Computed values

With PBEsol, we obtain for Al₂CTe [R3m, rhombohedral] (-2% uniaxial strain along [1-100]) a cell volume per atom of 18.7 Å³ per atom.
Calculations on Mo2SeTe3 [P3m1] (-1% uniaxial strain along [0001]) with rev-vdW-DF2 yield an E(ε) − E(0) of 0.449 meV atom⁻¹ and a σ (uniaxial, tension positive) of -0.510 GPa.
Calculations on Ca₂LaFeO₆ [R3̄, rhombohedral] (-3.6% biaxial strain in the (0001) plane, other dimensions held) with PBE yield an average nearest-neighbor distance of 1.980 Å, a shortest Fe nearest-neighbour distance of 1.850 Å and a distance from iron to the furthest atom in its first coordination sphere of 1.850 Å.
With CHGNet 0.3.0+D3(BJ) (machine-learned potential), we obtain for Cs4HFBr2 [Cmmm] (-3.6% biaxial strain in the (010) plane, other dimensions held) an E(ε) − E(0) of 12.29 meV atom⁻¹ and a mean biaxial stress (tension positive) of -1.690 GPa.
With PBEsol, we obtain for a 2D sheet of ZrTiTe₄ (+1.5% biaxial strain in its plane) a D(E) averaged from about 0.2 eV below to about 0.2 eV above EF of 0.379 states/eV per atom, an E(ε) − E(0) of 1.830 meV atom⁻¹ and an average in-plane stress σ2D (+ tensile, − compressive) of 0.737 N/m.
Calculations on HfNb₃S₈ [P2/m, monoclinic] with PBE+D3(BJ) yield a calculated VBM–CBM gap of 0.00 eV.
With PBEsol, we obtain for AgCu2Ga [F-43m] (on the lattice of AgCu2Al) a lowest optical-branch frequency at the BZ center (negative for an imaginary mode) of 133.1 cm-1.
Calculations on WP [Fm-3m] with PBE yield a cell volume per atom of 15.3 Å³ per atom. Experiment gives WP (Pnma) a volume of 14.39 Å³/atom (diffraction).